Simulation summary

r²SCAN predicts that ZrRhPdCu [Pmmm] has a V/N of 15.1 A^3/atom.
PBEsol predicts that In2TeS [Pmn21] (-1.2% uniaxial strain along [001]) has a V/N of 27.4 A^3/atom.
r2SCAN-L gives W2MoSnC4 [P3m1] a V/N of 13.4 A^3/atom.
HSE06 gives AuLiBa2As2 [P-6m2, No. 187] (ε_biax = -1% in the (10-10) plane) a V/N of 26.9 A^3/atom.
r²SCAN predicts that MgGeN2 [Cm, No. 8] has a V/N of 11.8 A^3/atom.
N12 predicts that CdRbCs2F6 [C2/m, No. 12] has a V/N of 21.4 A^3/atom.
HSE06 predicts that CuLaBaO4 [I4mm, No. 107] (ε_biax = +2% in the (001) plane) (remark: doubtful: it relaxed to a cell whose proportions differ from the given one's by over 8%) has a V/N of 14.2 A^3/atom.
PET-MAD-S 1.6+D3(BJ) (machine-learned potential) gives InN [F-43m, No. 216] (ε_[111] = +2.4%, uniaxial) a V/N of 15.6 A^3/atom. In the lab, unstrained InN (P63mc) shows a volume of 15.39 Å³/atom (diffraction).
r²SCAN predicts that vacancy-ordered double perovskite ZrCs2Br6 [Fm-3m, No. 225] has a V/N of 36.9 A^3/atom.
r²SCAN predicts that NbSi2 [Cmcm, No. 63] has a V/N of 15.0 A^3/atom. Measurements on NbSi2 (P6222) find a volume of 14.60 Å³/atom (diffraction).
HSE06 predicts that Zn2IrSr [R3m, No. 160] (ε_biax = -3% in the (0001) plane) has a V/N of 21.6 A^3/atom.
LDA gives TiSTe [P-3m1, No. 164] (ε_biax = -3% in the (0001) plane) a V/N of 19.9 A^3/atom.